DFT results

copper gallium sulfide [P3m1], -1.5% biaxial strain in the (0001) plane by PET-MAD-S 1.6 (machine-learned potential) => energy relative to the unstrained cell 4.344 meV/atom, mean in-plane stress, positive in tension -2.469 GPa
SiSn [R3m], -2.25% uniaxial strain along [11-20], other dimensions held by MACE-MPA-0 (machine-learned potential) => energy relative to the unstrained cell 4.098 meV/atom, uniaxial stress, positive in tension -2.160 GPa
CsLaNF [R3m], -3% uniaxial strain along [11-20] by PBE => computed smallest direct gap 1.470 eV
Cu<sub>2</sub>InAlO<sub>4</sub> (copper indium aluminum oxide) [P-3m1] by PBEsol => formation energy -1.6 eV/atom
In<sub>2</sub>PAs [I-42d], +0.8% biaxial strain in the (100) plane by GFN1-xTB (tight binding) => energy relative to the unstrained cell 0.657 meV/atom, mean in-plane stress, positive in tension 0.481 GPa
Heusler TiRu<sub>2</sub>Al [Fm-3m] by MACE-MPA-0 (machine-learned potential) => bulk modulus 199 GPa
ZrMoN<sub>2</sub> (zirconium molybdenum nitride) [P-6m2], +3% biaxial strain in the (0001) plane by PBEsol => strain normal to the (0001) plane -1.572 %
Ti<sub>2</sub>TaWN<sub>4</sub> (titanium tantalum tungsten nitride) [P3m1] by PBE => density of states within about 0.2 eV of the Fermi level 0.402 states/eV per atom
TaNb2VC2 [Cm] by PBEsol => density of states within about 0.2 eV of the Fermi level 0.384 states/eV per atom
Ti<sub>5</sub>Co<sub>11</sub> intermetallic [P4mm] by PBEsol => volume 12 Å³/atom
BiSbS<sub>3</sub> [C2] by PBE => computed band gap 1.3 eV
CoNiCuIn intermetallic [F-43m] by r2SCAN (remark: doubtful) => density of states within about 0.2 eV of the Fermi level 1.010 states/eV per atom
Bi2OSCl2 [P-4m2], on the lattice of Bi2OSBr2 by PBE+D3(BJ) => computed smallest direct gap 1.744 eV
magnesium telluride [P6<sub>3</sub>mc], +2% uniaxial strain along [11-20] by PBEsol => mean transverse strain -0.728 %
CoPd intermetallic [Pm-3m] by LDA => density of states within about 0.2 eV of the Fermi level 1.662 states/eV per atom, mean Fermi velocity 2.363 10⁵ m/s, spin polarisation near the Fermi level -80.81 %, largest spin moment on one atom 1.819 μB [measured: CoPd (phase not stated): ordered moment 2 μB (for Co, neutron diffraction)]
lithium metathioborate [R3m], at 8 GPa by PBE => volume 14 Å³/atom
MnRuCo<sub>2</sub>Pt<sub>2</sub>Ni<sub>2</sub> [P4/mmm], -3.6% biaxial strain in the (001) plane by PBE => lattice constant a 3.644 Å, lattice constant c 15.06 Å, density 12.98 g/cm³, mean distance to the nearest neighbour 2.527 Å, shortest distance from Ru to its first shell of neighbours 2.474 Å, longest distance from Ru to its first shell of neighbours 2.760 Å
Cr<sub>5</sub>NiTe<sub>6</sub> (chromium nickel telluride) [P-3m1] by WC => density of states within about 0.4 eV of the Fermi level 0.608 states/eV per atom, spin polarisation near the Fermi level 45.36 %, largest spin moment on one atom 3.622 μB
Al<sub>2</sub>PSb [R3m], at 4 GPa by PBE+D3(BJ) (remark: without LO-TO splitting) => highest zone-center phonon 448 cm-1
titanium [Fm-3m] by PBE => lattice constant a 4.104 Å, density 4.600 g/cm³, mean distance to the nearest neighbour 2.902 Å [measured: Ti (P63/mmc): density 4540 kg/m³ (at STP); Ti (fcc, Fm-3m): a = 4.02 Å (film, nanostructure, nanocrystalline, initial growth stage, ion-beam sputtered)]
SrPt2As2 [P4/nmm], +3% biaxial strain in the (001) plane, other dimensions held by PBEsol (remark: doubtful) => energy relative to the unstrained cell 23.85 meV/atom
RuO2 [P42/mnm], +2.4% biaxial strain in the (001) plane by GFN1-xTB (tight binding) => volume 11 Å³/atom [measured: unstrained RuO2 (P42/mnm): volume 10.45 Å³/atom (diffraction)]
antiperovskite La3InN [Pm-3m] by PBEsol => Poisson's ratio (Hill average) 0.240, longitudinal speed of sound in a polycrystal 4.471 km/s, transverse speed of sound in a polycrystal 2.615 km/s, elastic Debye temperature 289.9 K
Ge<sub>3</sub>Si<sub>3</sub>N<sub>8</sub> [P-6], -3% biaxial strain in the (0001) plane by PBEsol => strain normal to the (0001) plane 1.465 %